First-principles data

r2SCAN+rVV10 gives NbSeS (space group P63mc) a formation energy of -1.12 eV/atom.
DFT-PBE gives Mn₂ZnO₄F₂ (space group P4₂/mnm, No. 136) a formation energy of -1.74 eV/atom.
DFT (r2SCAN) gives SnCuBa (space group P6₃/mmc, No. 194) a formation energy of -0.44 eV/atom.
r2SCAN+U predicts that Cr₃Lu₂O₁₂ (space group P1, No. 1) has a formation energy of -2.35 eV/atom.
r2SCAN+rVV10 gives HoOCl (space group R3̄m, No. 166) a formation energy of -3.56 eV/atom. Measurements on HoOCl (P4/nmm) find a formation enthalpy of -996.3 kJ/mol, or -3.442 eV/atom (powder, average of published experimental values).
DFT (r2SCAN) predicts that MgCaSi₂As₄ (space group I4̄, No. 82) has a formation energy of -0.51 eV/atom.
r2SCAN+rVV10 predicts that Ag2AuSbS3 (space group Cc) has a formation energy of -0.19 eV/atom.
DFT-PBE predicts that SmSCl (space group Pmmn, No. 59) has a formation energy of -2.19 eV/atom.
DFT (r2SCAN) predicts that VMn2Zn (space group Fm-3m) has a formation energy of -0.18 eV/atom.
DFT-PBE predicts that SrPd2Tl (space group P63/mmc) has a formation energy of -0.40 eV/atom.
DFT-PBE gives Cr3Ge (space group Pm-3n) a formation energy of -0.11 eV/atom.
DFT-PBE predicts that Ba₂NaO (space group Cmme, No. 67) has a formation energy of -1.32 eV/atom.
DFT-PBE gives PbSr (space group P4/mmm, No. 123) a formation energy of -0.52 eV/atom.
r2SCAN+U gives LiFeO₅As (space group P2/c, No. 13) a formation energy of -1.48 eV/atom.
DFT (r2SCAN) gives CuNa₂SbS₄ (space group I4̄2m, No. 121) a formation energy of -0.66 eV/atom.
DFT (r2SCAN) gives Ni₄CaP₂ (space group P4₂/mnm, No. 136) a formation energy of -0.72 eV/atom.